* trigonal LiSc<sub>2</sub>CF<sub>2</sub> [P-3m1]: the learned potential PET-MAD, at its own relaxed structure and not DFT's volume V after geometry optimisation with a machine-learned force field 11.71 Å³ per atom, ML-potential energy of formation for structures optimised with the same potential -2.251 eV atom⁻¹, machine-learned force field energy above the hull of competing phases at MLFF-optimised geometries 81 meV atom⁻¹
* tetragonal RbLaMo<sub>2</sub>O<sub>8</sub> [I-4]: HSE06 theoretical electronic band gap 4.89 eV
* CaRu6P4 [P-6m2]: r²SCAN total magnetic moment per atom 0.00 Bohr magnetons per atom
* LuSi [I41/amd]: PBE mass density 8.41 g/cm³, cohesive energy E<sub>c</sub> 5.12 eV atom⁻¹, total density of states (TDOS) at E<sub>F</sub> 0.62 per eV per atom [measured: LuSi (Cmcm): density 8.461 g/cm³ (X-ray)]
* tetragonal ordered Cs<sub>0.5</sub>Li<sub>0.5</sub>Cl [P4/nmm]: DD-RSH-CAM with spin-orbit coupling theoretical electronic band gap 8.72 eV
* orthorhombic La<sub>3</sub>Ru [Pnma]: PBE volume per atom 31.0 Å³ per atom
* NbC on GaN with an interlayer of ten aluminum nitride planes followed by one gallium nitride plane (strain −0.7%, indium in plane no. 4 of the channel): LDA (remark: planes in order from the GaN) 2DEG sheet density 16.7 10¹²/cm², mean height of the potential barrier 2.27 eV, smallest buckling amplitude among the nitride planes 0.56 Å, 2DEG depth 7.59 Å, subband splitting energy 1.06 eV
* tetragonal Th<sub>2</sub>O<sub>2</sub>Te [I4/mmm]: r²SCAN volume per atom 20.8 Å³ per atom
* RbAu2Ge2 [Cmcm], (001) surface: PBE γ<sub>surf</sub> 0.24 J m-2
* Zr3AlC2 MAX phase [P63/mmc]: r²SCAN total magnetic moment per atom 0.00 Bohr magnetons per atom
* tetragonal CsMgP(001) surface [P4/nmm]: r2SCAN+rVV10 E<sub>vac</sub> − E<sub>VBM</sub> 1.46 eV
* monoclinic CdP<sub>2</sub>O<sub>6</sub> [C2/c]: r²SCAN volume per atom 13.6 Å³ per atom [measured: volume 13.41 Å³/atom (296 K, diffraction)]
* tetragonal CsAu<sub>4</sub>InS<sub>4</sub>(100) surface [P4<sub>2</sub>/nmc]: r2SCAN+rVV10 γ<sub>surf</sub> 0.49 J m-2
* monoclinic LaCuSe<sub>2</sub> [P2<sub>1</sub>/c]: HSE06 theoretical electronic band gap 1.73 eV
* rock-salt LaSe: PBE mass density 6.36 g/cm³, ΔE vs. competing phases -230 meV atom⁻¹, cohesive energy E<sub>c</sub> 5.42 eV atom⁻¹, total density of states (TDOS) at E<sub>F</sub> 0.68 per eV per atom [measured: cohesive energy 1062 kJ/mol (extrapolated to 0 K from high temperature, Knudsen effusion mass spectrometry)]
* orthorhombic BaBiO<sub>2</sub>I [Cmcm]: r2SCAN+rVV10 total magnetic moment per atom 0.00 Bohr magnetons per atom